Computed values

compound	symmetry	system	experimental value	theory	remark	result
hexagonal CdTe(10$\bar{1}$0)	-	8.1 Å slab	CdTe (P63mc): band gap 1.47 eV (film, UV-Vis absorption)	PW91	-	computed bandgap 1.43 eV
Mg$_3$Sc	P6$_3$/mmc, hexagonal	-	-	LDA	-	cell volume per atom 21.5 Å^3/atom
Hf$_2$Ta$_3$NbC$_6$	Pm, monoclinic	neutral Hf vacancy (V$_\text{Hf}$) (site 2 of 2), supercell of 24 atoms	-	PBEsol	-	DOS near E$_F$ (about ±0.4 eV) 0.262 states/eV per atom
As2S3	-	neutral S vacancy (site 1 of 2) in a sheet, 30-atom cell	-	PBEsol	-	electron affinity (EA) 4.12 eV
TlSe-type TlInS$_2$(100)	I4/mcm, tetragonal	15.5 Å slab	bulk TlInS2 (C2/c): band gap 2.2 eV (indirect)	HSE06@PBE	-	computed bandgap 1.61 eV
hexagonal CuS(0001)	-	13.7 Å slab	-	PBE	-	E$_{surf}$ 0.56 J m⁻²
beta-GaSe	P6$_3$/mmc, hexagonal	Cd replacing Ga (Cd$_\text{Ga}$), on 1 of 16 sublattice sites	-	PBE+D3(BJ)	doubtful: the moment doesn't fit the electron count, so bands are partly filled on this k-mesh	net spin magnetisation per cell 0.555 μ_B; max. atomic spin moment m$_s$ 0.025 μ_B
HfTiZr$_2$O$_8$	Fmm2, orthorhombic	Nb replacing Zr (Nb$_\text{Zr}$), on 1 of 4 sublattice sites	-	LAK	-	net spin magnetisation per cell 1 μ_B; max. atomic spin moment m$_s$ 0.710 μ_B
MgHgZnTe3	P3m1	(11-20) surface, 11.2 Å film	-	PET-OMat-S (machine-learned potential)	-	E$_{surf}$ 0.19 J m⁻²
TaVO$_5$(100)	Pmn2$_1$, orthorhombic	7.5 Å slab	-	PBE	-	IP 6.84 eV
TiGaSb(100)	Fdd2, orthorhombic	7.9 Å slab	-	LDA	-	DOS near E$_F$ (about ±0.2 eV) 0.848 states/eV per atom
PdPtNi$_2$Ge$_2$Si$_2$	Pm, monoclinic	-	-	PET-OMat-S (machine-learned potential)	-	cell volume per atom 14.5 Å^3/atom
Pt4GeSi	C2/m	-	-	r2SCAN	-	DOS near E$_F$ (about ±0.4 eV) 0.245 states/eV per atom
bixbyite La$_2$O$_3$	-	Zr replacing La (Zr$_\text{La}$) (site 2 of 2), on 1 of 16 sublattice sites	-	PBEsol	doubtful: it includes the strain energy of another functional's geometry	substitution energy E$_{sub}$ 1.20 eV
Mn$_4$Sb$_3$As	P$\bar{6}$m2, hexagonal	-	-	PET-OMat-S (machine-learned potential)	-	bulk modulus B 59 GPa
Ga$_3$AlSb$_4$	R3m, rhombohedral	Sn replacing Ga (Sn$_\text{Ga}$) (site 1 of 3), on 1 of 12 sublattice sites	-	PBE	doubtful	substitution energy E$_{sub}$ 0.69 eV
TiSnSSe$_3$	Cm, monoclinic	nanosheet, 2-layer slab	-	PBE+D3(BJ)	-	cleaving energy 0.38 J m⁻²
rock-salt MgS	-	-	-	HSE06@PBE	-	computed minimum direct band gap 4.890 eV
BaPbAlTaO6	F-43m	-	-	r2SCAN	-	ΔH$_f$ -2.86 eV atom⁻¹
TiGeSi	C2/c, monoclinic	-	-	PBEsol	-	cell volume per atom 14.7 Å^3/atom
BaCd$_2$Sb$_2$	P$\bar{3}$m1, trigonal	-	-	PBE	-	cell volume per atom 33.2 Å^3/atom
pyrite-type PtSb2	Pa-3	(111) surface, 7.5 Å film	-	PBEsol	doubtful: the cell's symmetry or starting geometry may have kept it from a lower structure	average distance from each atom to its closest neighbor 2.638 angstrom; film thickness measured between the outermost atomic centers 6.420 angstrom; min. internuclear distance 2.617 angstrom
SrZn2N2	P-3m1	(11-20) surface, 7.1 Å film	-	PBE	-	electron affinity (EA) 3.13 eV
rock-salt PbTe	Fm-3m	(001) surface, 9.7 Å film	-	rev-vdW-DF2	doubtful: it includes the strain energy of another functional's geometry	E$_{surf}$ 0.36 J m⁻²